Compound	Space group	Case	Functional	Remark	Result	experiment
PdPt3Ge2Si2	Pm	-	r²SCAN	-	near-Fermi-level density of states (DOS, window half-width ≈ 0.4 eV) 0.251 states/eV per atom	-
Ge4SSe2Te	R3m	-	GGA-PBE	-	a-axis length 3.995 Å; lattice constant c 41.47 Å	-
ReCoSi2	P2_1	(001) facet, 4.7 Å slab	GGA-PBEsol	-	near-Fermi-level density of states (DOS, window half-width ≈ 0.2 eV) 1.134 states/eV per atom	-
hexagonal LaCl3	-	Se_Cl, substituted fraction x = 1/18	MACE-MPA-0 (machine-learned potential)	-	substitution energy 2.26 eV	-
InSbSeTe2	R3m	atomically thin sheet, 2-layer stack	revPBE+D3(BJ)	-	direction-averaged hole mass m_h (harmonic mean) 0.296 mₑ	-
FeRuZnGe	I4/mmm	-	GGA-PBE	-	ΔH_f 0.00 eV atom⁻¹	-
AgSn2	Fm-3m	V_Ag^0, Ag-rich limit, 24-atom supercell	GGA-PBE	-	E_f 0.32 eV	-
CoNi3Ag4Cu8	P3m1	-	PET-OMat-S (machine-learned potential)	-	mean atomic volume 13.2 Å^3/atom	-
YTiAl2O6	R3	-	B3LYP	doubtful	calculated maximum bandgap in the neighbourhood of the Fermi energy 2.854 eV	-
SrHBr	P4/nmm	Te_Br, substituted fraction x = 1/16	r²SCAN+rVV10	-	calculated maximum bandgap in the neighbourhood of the Fermi energy 2.866 eV; calculated ε(lowest unoccupied) − ε(highest occupied) 0.705 eV	-
Bi2Sb2Se3S3	Cm	-	HSE06@PBE	-	calculated band gap E_g 0.69 eV	-
ferroelectric LiTaO3	R3c	(11-20) surface, 10.3 Å film	SevenNet-0 (machine-learned potential)	-	surface energy σ 1.14 J/m^2	-
WS2	-	V_W^0 in a sheet, W-rich limit, 36-atom supercell	SevenNet-l3i5 (machine-learned potential)	-	E_f 4.06 eV	-
Ta3NbO10	Pm	-	MACE-MPA-0 (machine-learned potential)	doubtful: it relaxed to a cell whose proportions differ from the given one's by over 8%	mean atomic volume 17.5 Å^3/atom	-
CoPdSi2	P21	(001) surface, 9.2 Å film	GGA-PBEsol	-	surface energy σ 1.51 J/m^2	-
Tl3AlGa2Se5Te	Cm	-	r²SCAN+D3(BJ)	-	mass density 6.291 g cm⁻³; average nearest-neighbor distance ⟨d_NN⟩ 2.508 Å; a-axis length 20.29 Å; b-axis length 3.959 Å; lattice constant c 9.570 Å; conventional unit-cell parameter β 116.6 degrees	-
GeSi2	P3m1	-	HSE06@PBE	-	calculated direct band gap 1.856 eV	-
GaAlN2	-	(11-20) film, about 8 Å thick	r²SCAN+rVV10	-	electron affinity χ 3.52 eV	-
Li2TaNbO6	R3	-	SevenNet-l3i5 (machine-learned potential)	-	bulk elastic modulus 109 GPa	-
TiAsCl	P3m1	-	PBE+D3(BJ)	-	C13 10.96 GPa; C33 49.76 GPa; C44 14.06 GPa	-
MgTa2O6	P42/mnm	(100) surface, 9.5 Å film	GGA-PBEsol	-	calculated band gap E_g 3.38 eV	bulk MgTa2O6 (P42/mnm): band gap 4.28 eV (absorption edge in optical transmission)
LaO	Fm-3m	(110) facet, 10.8 Å slab	GGA-PBEsol	-	vacuum work function 2.69 eV	-
BiSbSe3	R3m	sheet, 1 layer	PBE+D3(BJ)	-	average nearest-neighbor distance ⟨d_NN⟩ 2.860 Å; thickness d from the bottommost to the topmost atom 6.976 Å; a-axis length 4.062 Å	-
Hf2MnAs2	Cm	-	SevenNet-l3i5 (machine-learned potential)	-	G_H 35.16 GPa; E_Hill 92.82 GPa; highest phonon frequency at q = 0 for the cell used in the calculation 258.9 cm-1; mixing enthalpy with respect to C2/m Mn3As2 and C2/m Hf3As2 -80.10 meV per atom; Voigt-Reuss-Hill Poisson ratio ν_VRH 0.320; polycrystalline longitudinal sound velocity 3.539 km/s	-
BaSrTi2O6	Pm	V_Ti^0, 30-atom supercell, referenced to the pure elements	MACE-MPA-0 (machine-learned potential)	-	E_f 13.85 eV	-
InGa2Sb3	Imm2	-	GGA-PBEsol	-	a-axis length 4.417 Å; b-axis length 13.25 Å; lattice constant c 6.251 Å; mass density 5.624 g cm⁻³; average nearest-neighbor distance ⟨d_NN⟩ 2.673 Å; separation of the closest pair of atoms 2.648 Å	-
Mg6S3Te2Se	P31m	(10-10) facet, 19.2 Å slab	SCAN	-	E_vac − E_VBM 6.19 eV	-
alpha-Rh2O3	-	Pt_Rh, substituted fraction x = 1/16	GGA-PBEsol	-	substitution energy 1.79 eV	-
hexagonal MgB2	-	Fe_Mg, substituted fraction x = 1/8	GGA-PBE	-	a-axis length 3.053 Å; lattice constant c 3.419 Å; mean dopant-site bond length (CN = 12) 2.396 Å; per-atom volume change ΔV/V_0 -4.089 %	-
SnGe2SiO8	P2	V_O^0 (next to 2 Ge and 1 Sn), 24-atom supercell, referenced to the pure elements	MACE-MPA-0 (machine-learned potential)	-	E_f 4.34 eV	-
Al2GaB3N3P3	P31m	-	MS2	doubtful: it includes the strain energy of another functional's geometry	ΔH_f -0.71 eV atom⁻¹	-
In3AlPAs3	P3m1	neutral In vacancy (site 1 of 3), 32-atom cell	GGA-PBEsol	doubtful: the moment doesn't fit the electron count, so bands are partly filled on this k-mesh	calculated maximum bandgap in the neighbourhood of the Fermi energy 0.258 eV; calculated ε(lowest unoccupied) − ε(highest occupied) 0.000 eV	-